Simulation summary

Be2(BO3)(OH) in No. 61 was studied in r²SCAN0, where its calculated E_g (direct) equals 8.91 eV. Within BEEF-vdW, m-lanthanum vanadate is found to have a formation energy from the elements of -3.1 eV/atom. rock salt hafnium carbide was studied in DFT-HSE06, where its formation energy from the elements equals -1.0 eV/atom. Experimentally, it has a formation enthalpy of -230.1 kJ/mol (298 K). Within r²SCAN+D3, EuBiW2O9 in No. 62 is found to have a lattice parameter a of 32.263 Å, a length of lattice vector b of 5.645 Å and a lattice parameter c of 3.981 Å. When it is measured, a = 32.295, b = 5.652, c = 3.985 Å (293 K, diffraction, on the paper's own axes). sodium indate (NaInO2) in No. 166 was studied in r²SCAN+D4, where its average volume per atom equals 12 Å³ per atom. Within DFT-r2SCAN, NiAs-type PtSn is found to have a lattice parameter a of 4.137 Å and a lattice parameter c of 5.475 Å. Experiment gives it a = 4.11, c = 5.44 Å (NiAs type (B8)). Within PBE0, SrMgSnSe4 in No. 43 is found to have a calculated E_g (direct) of 3.54 eV. pyrite-type manganese ditelluride in No. 205 was studied in revTPSS, where its spin magnetic moment μ_S on the manganese atom equals 3.19 μB. As measured, it has an ordered moment of 5 μB (pyrite, for Mn). AlB2-type chromium diboride in No. 191 was studied in r²SCAN0, where its bulk modulus equals 230 GPa. Experimentally, CrB2 (P6/mmm) has a bulk modulus of 228 GPa. Within rev-vdW-DF2, CoB in Pnma is found to have a calculated E_g of 0.0 eV. Experimentally, it has a band gap of 0 eV (a metal, no gap). Within AM05, CeNiC2 in No. 38 is found to have a lattice parameter a of 3.769 Å, a length of lattice vector b of 4.497 Å and a lattice parameter c of 5.897 Å. Measurements on it find a = 3.875, b = 4.548, c = 6.16 Å (orthorhombic CeNiC2-type, 300 K, Amm2 setting, powder XRD, on the paper's own axes). diaspore (aluminum oxyhydroxide) was studied in vdW-DF2, where its calculated E_g equals 5.1 eV. Within rev-vdW-DF2, sphene (calcium titanium silicate) in No. 15 is found to have an isotropic shear modulus of 68.7 GPa, a Young's modulus of a randomly oriented polycrystal of 175 GPa, a Poisson coefficient ν in the isotropic approximation of 0.272, a C11 of 198 GPa, a C12 of 75.9 GPa and a C13 of 61.0 GPa. zircon-type yttrium arsenate in No. 141 was studied in r²SCAN+rVV10, where its calculated E_g equals 4.9 eV. BaGa2Ge2O8 in No. 14 was studied in DFT-r2SCAN, where its static k value equals 7. In the lab, BaGa2Ge2O8 (P21/c) shows a static permittivity of 7 (P21/a, ceramic, at ~13 GHz, 98% dense). Within DFT (LDA), huntite-type gadolinium iron borate is found to have an average volume per atom of 10 Å³ per atom. In experiments on it, the volume is 9.87 Å³/atom (297 K, diffraction). Within PBE0, GdFeO3-type barium zirconium sulfide (on the r2SCAN+rVV10 structure) is found to have a calculated E_g of 2.5 eV. As measured, it has a band gap of 1.94 eV (powder). Within BEEF-vdW, ZB gallium arsenide is found to have a bulk modulus of 56 GPa. Experimentally, GaAs (F-43m) has a bulk modulus of 75 GPa (cubic). monoclinic copper germanium sulfide was studied in r²SCAN+D3, where its average volume per atom equals 18 Å³ per atom. Within r²SCANh, uranium monoxide (UO) in No. 225 is found to have a spin magnetic moment μ_S on the uranium atom of 1.79 μB. Within r²SCAN0, NaCl-type sodium bromide is found to have a calculated E_g of 6.6 eV. In experiments on NaBr (Fm-3m), the band gap is 7.5 eV (NaCl structure, approximate value). WOCl4 in I4 was studied in optB88-vdW, where its lattice parameter a equals 8.462 Å and its lattice parameter c equals 3.905 Å. In the lab, WOCl4 (I4) shows a = 8.48, c = 3.99 Å. gadolinium hexaboride (GdB6) in No. 221 was studied in rVV10, where its bulk modulus equals 169 GPa. In experiments on it, the bulk modulus is 190 GPa (single crystal, 298 K, X-ray compression). monoclinic Cu6Sn5 was studied in HSEsol, where its formation energy from the elements equals 0.0 eV/atom. In experiments on it, the formation enthalpy is -77.4 kJ/mol (η', 298 K). marcasite-type FeSe2 in Pnnm was studied in BEEF-vdW, where its magnetization M equals 0.0 μB per atom. alpha-quartz GeO2 in P3121 was studied in vdW-DF3-opt2, where its average volume per atom equals 13 Å³ per atom. Experimentally, it has a volume of 13.54 Å³/atom (298 K, diffraction). Pb7Bi4Se13 in C2/m was studied in r²SCANh, where its calculated E_g equals 1.2 eV. In the lab, Pb7Bi4Se13 (C2/m) shows a band gap of 0.29 eV (monoclinic). bertrandite (Be4Si2O7(OH)2) was studied in rev-vdW-DF2, where its lattice parameter a equals 8.731 Å, its length of lattice vector b equals 15.207 Å and its lattice parameter c equals 4.584 Å. Experiment gives it a = 8.713, b = 15.268, c = 4.568 Å (diffraction, on the paper's own axes). Within PBE+D3, monteponite (cadmium oxide) (remark: the same as its TO mode, since it is a metal in this method) is found to have a ν_LO(Γ) of 249 cm^-1. As measured, it has a zone-centre LO phonon of 527 cm⁻¹ (cubic). C40 niobium disilicide in No. 180 was studied in optB86b-vdW, where its average volume per atom equals 15 Å³ per atom. Experimentally, NbSi2 (P6222) has a volume of 14.60 Å³/atom (diffraction). Within r²SCANh, neodymium hexaboride (NdB6) in No. 221 (remark: 4f levels left out) is found to have a calculated E_g of 0.0 eV. Within r²SCAN+rVV10, eta-TiNi3 in No. 194 is found to have a lattice parameter a of 5.037 Å and a lattice parameter c of 8.211 Å. Measurements on it find a = 5.106, c = 8.307 Å (eta, hexagonal).